| compound | space group | method | result | expt. |
|---|---|---|---|---|
| Cs2Hg2UTe4 (cesium mercury uranium telluride) | P2/m, no. 10 | r2SCAN+rVV10 | energy above hull (E_hull) 1 meV/atom; cohesive energy per atom 3.00 eV atom⁻¹; density ρ 6.74 g/cc | - |
| Pd-Pt-Ag compound Pd6PtAg | P4/mmm, no. 123 | r2SCAN meta-GGA | magnetisation μ_0M 0.23 T; spin polarization at the Fermi level -60 % | - |
| Sc2V4In3C3 | C2/c | r2SCAN meta-GGA | E_form -0.55 eV atom⁻¹ | - |
| MgHfPdPt | F-43m | r2SCAN meta-GGA | N(E_F) 0.49 per eV per atom | - |
| Ra5HO4 | C2/m, no. 12 | r2SCAN meta-GGA | ρλ product along the least favorable axis 46.0 ×10⁻¹⁶ Ω m² | - |
| Ta3WSeS7 | R3m, no. 160 | r2SCAN+rVV10 | magnitude of the spin contribution to the tantalum magnetic moment in the presence of SOC 0.19 μB; total spin mag. moment incl. SO coupling 1.31 μB per formula unit | - |
| La4Rh8P9 | Cmcm | r2SCAN meta-GGA | L* (CIELAB colour) 74; a* value 0.00; b* value 2; chroma in the CIE L*a*b* colour space 2 | - |
| Ba2Cu5F14 (barium copper fluoride) | C2/c, no. 15 | r2SCAN+U | net magnetization 0.00 Bohr magnetons per atom | - |
| CaLaAlO4 (calcium lanthanum aluminum oxide) | I4mm, no. 107 | r2SCAN meta-GGA | abs(C_Q) for La 62.4 MHz; highest nuclear quadrupole resonance frequency of lanthanum 13.4 MHz; zz component of the Al electric-field-gradient tensor in its principal axis system 1.82 ×10²¹ V/m²; aluminum electric field gradient (EFG) asymmetry parameter 0.00; abs(C_Q) for Al 6.45 MHz; highest nuclear quadrupole resonance frequency of aluminum 1.93 MHz | - |
| open-framework silicon (Si24) | - | r2SCAN meta-GGA | volume 20.7 Å³/atom | Si (Fd-3m): volume 20.02 Å³/atom (diffraction) |
| C12H12CdO6 | C2/c, no. 15 | r2SCAN+rVV10 | average QTAIM charge of Cd 1.39 e; average QTAIM charge of H 0.26 e; average QTAIM charge of C 0.25 e; average QTAIM charge of O -1.26 e | - |
| C12H12N2O2 | P2_1/c, no. 14 | r2SCAN+rVV10 | abs(C_Q) for N 4.12 MHz; highest nuclear quadrupole resonance frequency of nitrogen 3.32 MHz | - |